DFT results

Q: What does r²SCAN give for orthorhombic La2Co3 in Cmce, no. 64?
A: The largest atomic magnetic moment is 1.64 Bohr magnetons, the saturation magnetisation μ_0M_s is 0.00 T, the magnitude of the spin polarization at the Fermi level is 0.0 % and the energy gain of the FM state over the most stable alternative spin configuration is -33 meV per magnetic atom.
As measured, it has an ordered moment of 0.35 μB (powder, for Co, neutron diffraction).

Q: What does r2SCAN+rVV10 give for rhombohedral NiBO3 in R-3c, no. 167?
A: The largest atomic magnetic moment is 1.00 Bohr magnetons, the saturation magnetisation μ_0M_s is 0.29 T, the magnitude of the spin polarization at the Fermi level is 100 % and the energy gain of the FM state over the most stable alternative spin configuration is 33 meV per magnetic atom.